Calculated properties

Calculations on MnFeSb (#129) with r2SCAN+rVV10 yield a cell volume per atom of 17 Å3/atom. With r2SCAN meta-GGA, we obtain for ZrTiGe (#139) a cell volume per atom of 18 Å3/atom. With r2SCAN meta-GGA, we obtain for PdBrF (P3m1) a cell volume per atom of 21 Å3/atom. Calculations on AgCO₃ (#15) with rev-vdW-DF2 yield a cell volume per atom of 12 Å3/atom. With r2SCAN meta-GGA, we obtain for lithium iron sulfide (#11) a cell volume per atom of 16 Å3/atom. Calculations on Ba₂BiO₃I (#12) with r2SCAN+rVV10 yield a cell volume per atom of 26 Å3/atom. Calculations on La₂YbO₄I (#123) with r2SCAN meta-GGA yield a cell volume per atom of 20 Å3/atom. Experimentally, K2O (Fm-3m) has a volume of 22.22 Å³/atom (diffraction). With HSE06 hybrid DFT, we obtain for K2O (Imma) a cell volume per atom of 44 Å3/atom. Calculations on Ba(N₃)Cl (#11) with r2SCAN meta-GGA yield a cell volume per atom of 19 Å3/atom. Calculations on AuS₂I (#2) with r2SCAN+D4 yield a cell volume per atom of 28 Å3/atom. When YTiGe (P4/nmm) is measured, the volume is 20.85 Å³/atom (diffraction). With GGA-PBE, we obtain for YTiGe (#129) a cell volume per atom of 21 Å3/atom. In experiments on Hg3Te2Br2 (I213), the volume is 31.01 Å³/atom (diffraction). Calculations on Hg₃Te₂Br₂ (#199) with r2SCAN+D4 yield a cell volume per atom of 32 Å3/atom.